DFT results

1. Mg4Ag3Al (space group #229): r²SCAN calculated energy gap 0.00 eV
2. ThIrGa (space group #189): PBEsol compression modulus 146 GPa
3. Fe4Co5 (space group #139): r²SCAN largest atom-resolved magnetic moment 2.96 μ_B, magnetic polarization J 2.36 T, absolute value of the spin polarization at E_F 58 %, energy change from FM to the most stable non-FM ordering 225 meV per magnetic atom
4. Ag2ZnGeS4 (space group Pmn21): HSE06 E_f -0.48 eV atom⁻¹; vs expt.: Ag2ZnGeS4 (phase not stated): formation enthalpy = -448.9 kJ/mol (298.15 K, from equilibrium with GeS, Ge and ZnS, extrapolated from about 500 K, EMF of galvanic cells)
5. Ga4BiAs3(110) slab (space group #215): r2SCAN+rVV10 electron affinity χ from a semilocal functional 4.56 eV, semilocal IP 4.66 eV
6. W4Mo5 (space group I4/mmm): r²SCAN (remark: 58% if the elements aren't told apart) surface area fraction of the dominant form on the equilibrium crystal shape 33 %
7. InNb3O9 (space group #9): r²SCAN E_f -2.68 eV atom⁻¹
8. Sc24Al40O95S (space group P1): r²SCAN electronic contribution to the dielectric constant from r2SCAN 3.74
9. potassium aluminate (space group #122): DD-RSH-CAM calculated energy gap 8.40 eV
10. Sr4CdO5(10-17) slab (space group #166): r²SCAN surface energy 0.77 J/m^2
11. tetragonal AIS: r2SCAN+rVV10 cell volume per atom 24.2 A^3/atom; vs expt.: volume = 24.16 Å³/atom (diffraction)
12. Zn8Ta7O24(AsO4) (space group #8): r2SCANh magnetization M 0.00 Bohr magnetons per atom
13. CoAl4 (space group #74): r2SCAN, from the Fermi surface mean free-carrier plasma frequency ω_pl 4.31 eV
14. K2Ni2C12O12·2H2O (space group #14): r²SCAN cell volume per atom 10.5 A^3/atom
15. Ba2Pd12Ge7 (space group P-6): r²SCAN E_f -0.59 eV atom⁻¹
16. orthorhombic lanthanum orthoferrite (space group #62), neutral O vacancy: r²SCAN change in total supercell magnetisation on introducing a vacancy 0.00 μ_B
17. stillwellite-type calcium borophosphate: HSE06 calculated energy gap 7.38 eV
18. Sn8IrW7O32 (space group #1): r²SCAN compression modulus 73 GPa
19. MoRu4Al3 (space group #139): r²SCAN E_f -0.63 eV atom⁻¹
20. CdGaSbSe (space group #29): r2SCAN+rVV10 volumetric mass density 5.61 g/cc, formation energy ΔE_cp relative to the most competing phases 27 meV atom⁻¹, E_coh per atom 2.90 eV atom⁻¹
21. La5C2I9 (space group P-1): r²SCAN G 12 GPa, modulus of elasticity in tension 32 GPa
22. magnesium aluminum oxide spinel(100) slab (space group #227), atoms: as cut: band alignment in G0W0 (on r2SCAN's bands) (remark: a learned potential puts a cut that couldn't be used 0.15 J/m² lower) ionization energy (G0W0) 6.78 eV, electron affinity χ at the G_0W_0 level -2.04 eV
23. CaRh (space group #63): r²SCAN compression modulus 71 GPa
24. CrNi6Cu(111) slab (space group #123): r²SCAN surface energy 2.40 J/m^2
25. Nb2MoO8 (space group #1): r2SCAN+rVV10 G 56 GPa, modulus of elasticity in tension 150 GPa
26. Ti3TcZn2 (space group #164): r²SCAN magnetization M 0.00 Bohr magnetons per atom
27. ScTi2PtN (space group I4/mcm): r²SCAN E_f -1.44 eV atom⁻¹
28. Fe6AlGe (space group P4/mmm): r²SCAN cell volume per atom 11.5 A^3/atom
29. Ce4Rh12Si (space group Im-3m), (111) surface: RPBE RPBE-calculated hydrogen adsorption energy ΔE_H* -0.70 eV, E_ads of CO (RPBE) -2.283 eV, ΔE(*H) − ΔE(*CO) (GGA-RPBE) 1.58 eV
30. Zr2Ti3Si4 (space group P21/c), (101) surface: r²SCAN E_vac − E_F 3.78 eV
31. Ru5Rh (space group #8), dilute In impurity: r²SCAN enthalpy of solution of In 0.60 eV, indium solution energy E_sol at saturation 1.60 eV, lattice volume change per dissolved indium atom 5.9 Å^3
32. LaMn16Rh15Si16 (space group Cm): r²SCAN largest atom-resolved magnetic moment 3.86 μ_B, magnetic polarization J 1.02 T, absolute value of the spin polarization at E_F 21 %, energy change from FM to the most stable non-FM ordering 4 meV per magnetic atom